First-principles data

[HSE06+D3] C12H10Cl2HgN2O4 [P-1], -3% equibiaxial strain in (001): average volume per atom = 11 Å³/atom; vs measured: unstrained C12H10Cl2HgN2O4 (P-1): volume 11.63 Å³/atom (298 K, diffraction)
[r2SCAN] Fe1 Hf1 Pd6 [P4/mmm], lattice parameters set to HfTiPd6 values: magnetic moment per atom = 0.6 μB per atom